Simulation summary

crystal & space group & case & theory & remark & calculated band gap [eV] & measured \\
\hline
triclinic MgZnBr₄ & P-1, no. 2 & - & PBE+D3(BJ) & - & 3.3 & - \\
cubic CuAl₃ (111) surface & Pm-3m, no. 221 & 4.5 Å slab & WC & - & 0.0 & - \\
Hg3ZnSe2Te2 & Cm & (010) surface, 6.6 Å film & r2SCAN+rVV10 & - & 1.2 & - \\
InGaBP3 & P3m1 & (11-20) surface, 7.5 Å film & HSEsol & - & 1.5 & - \\
monoclinic Pb₅Se₄Te (110) surface & C2/m, no. 12 & 8.2 Å slab & HSE06@PBE & - & 1.4 & - \\
Rb2CdCl4 & I4/mmm & - & B3LYP & - & 4.9 & - \\
orthorhombic BaCuO₂ (001) surface & Cmcm, no. 63 & 4.0 Å slab & PBEsol & - & 0.5 & - \\
In5P3Sb2 & I-4m2 & (100) surface, 6.5 Å film & PBEsol & doubtful: the gap is so narrow that the bands may be crossed or inverted & 0.0 & - \\
Na4SnS4 & P-421c & (001) surface, 3.5 Å film & HSE06@PBE & - & 3.1 & bulk Na4SnS4 (tetragonal, second modification): band gap = 3.25 eV \\
rhombohedral BiSbTe₃ & R3m, no. 160 & two-dimensional structure, thickness of 2 layers & r2SCAN & - & 0.6 & - \\
tetragonal CuI & - & - & LDA & - & 1.4 & CuI (cubic (Td)): band gap = 3.12 eV (single crystal, direct) \\
hexagonal MoRuN₂ (11-20) surface & P6₃/mmc, no. 194 & 5.8 Å slab & PBE & - & 0.0 & - \\
alpha-Ga₂O₃ (0001) surface & - & 4.5 Å slab & PBE0@PBE & - & 4.9 & bulk Ga2O3 (α, corundum, R-3c): band gap = 5.1 eV \\
orthorhombic TiNiGe₂ & Pmn2₁, no. 31 & - & r2SCAN & - & 0.0 & - \\
rhombohedral WSSe & R3m, no. 160 & - & LDA (VWN) & - & 0.8 & WSSe (R3m): optical gap = 1.77 eV (film, 1 layer, 295 K, micro-photoluminescence peak) \\
monoclinic In₂Hf₂O₇ (010) surface & C2/m, no. 12 & 13.5 Å slab & PBE & - & 2.7 & - \\
GaP & - & (110) film, about 10 Å thick, with As for the outermost P & PBEsol & - & 0.7 & - \\
CuPt-ordered InAlP₂ (11-20) surface & - & 4.0 Å slab & PBEsol & - & 2.0 & Al0.5In0.5P (alloy, F-43m): smallest direct gap = 2.69 eV (film, 5 K) \\
GaAl3N3P & P3m1 & (11-20) surface, 6.6 Å film & r2SCAN & - & 1.5 & - \\
Na2Pt & P63/mmc & (10-10) surface, 8.5 Å film & PBEsol & - & 0.0 & - \\
orthorhombic GeSiO₄ & Cmmm, no. 65 & - & HSE06@PBE & - & 5.2 & - \\
CdF₂ & - & (111) surface slab, thickness: approx. 10 Å & r2SCAN & - & 3.9 & - \\
Co4Cu & Immm & (001) surface, 18.2 Å film & PBE & - & 0.0 & - \\
monoclinic Ge₂Hf₃SiN₈ & Pm, no. 6 & - & PBEsol & - & 2.0 & - \\